Simulation summary

ZnSnP2 [P-4m2]
functional: r²SCAN+rVV10
cell volume per atom: 22.3 Å^3/atom

yttrium vanadium oxide (Y₂VO₅) [Pnma, #62]
functional: r2SCAN
cell volume per atom: 13.2 Å^3/atom

Cs-Au compound CsAu₃ [R-3m, #166]
functional: rev-vdW-DF2
cell volume per atom: 30.9 Å^3/atom

cobalt boride (Co₂B) [I4/mcm, #140]
functional: r2SCAN
cell volume per atom: 8.6 Å^3/atom
measured: volume = 8.85 Å³/atom (diffraction)

Cu2In4Se7 [C2]
functional: r²SCAN+rVV10
cell volume per atom: 25.9 Å^3/atom

Hg₂AsO₃ [P-31m, #162]
functional: r²SCAN+rVV10
cell volume per atom: 22.1 Å^3/atom

iron gallium rhodium oxide (FeGaRh₂O₆) [Pc, #7]
functional: r²SCAN+U
cell volume per atom: 10.3 Å^3/atom

SrCaB₁₂O₈N₈ [Pc, #7]
functional: HSE06
cell volume per atom: 10.4 Å^3/atom

hafnium iridium boride (HfIr₃B₄) [P6₃/m, #176]
functional: r2SCAN
cell volume per atom: 10.9 Å^3/atom
measured: volume = 10.75 Å³/atom (diffraction)

Cu3Zn [Pm-3m]
functional: r2SCAN
cell volume per atom: 11.9 Å^3/atom

tetragonal garnet CaGeO₃
functional: r2SCAN
cell volume per atom: 12.1 Å^3/atom
measured: CaGeO3 (Pnma): volume = 10.32 Å³/atom (diffraction)

Mn-Fe-Rh compound MnFe₂Rh [F-43m, #216]
functional: r2SCAN
cell volume per atom: 13.2 Å^3/atom

holmium nickel germanide (Ho₂NiGe₆) [Amm2, #38]
functional: r2SCAN
cell volume per atom: 18.8 Å^3/atom

cesium zinc titanium oxide (Cs₂ZnTiO₄) [I-4, #82]
functional: r2SCAN
cell volume per atom: 18.8 Å^3/atom

niobium silicide (Nb₅Si₃) [I4/mcm, #140]
functional: r2SCAN
cell volume per atom: 16.1 Å^3/atom
measured: volume = 15.91 Å³/atom (diffraction)

scandium indium nitride (Sc₄In₄N) [P4/mmm, #123]
functional: r2SCAN
cell volume per atom: 19.8 Å^3/atom

BaGaON [Pbca]
functional: r2SCAN
cell volume per atom: 16.0 Å^3/atom

calcium yttrium nitride (Ca₂Y₃N₄) [R-3m, #166]
functional: PBEsol
cell volume per atom: 17.0 Å^3/atom

niobium molybdenum nitride (Nb₃MoN₄) [P-6m2, #187]
functional: r2SCAN
cell volume per atom: 10.7 Å^3/atom

La-Cu-Bi compound La₃Cu₃Bi₄ [I-43d, #220]
functional: HSEsol
cell volume per atom: 24.7 Å^3/atom

stannite CuZn2GaSe4 [I-42m]
functional: r2SCAN
cell volume per atom: 22.2 Å^3/atom

SiS₂F₁₂ [R-3, #148]
functional: r²SCAN+rVV10
cell volume per atom: 12.9 Å^3/atom

Re3Ru4Pt [P-6m2]
functional: r2SCAN
cell volume per atom: 14.1 Å^3/atom

Ba₂Sr₂AsPH₂ [P2₁/m, #11]
functional: r²SCAN+rVV10
cell volume per atom: 26.9 Å^3/atom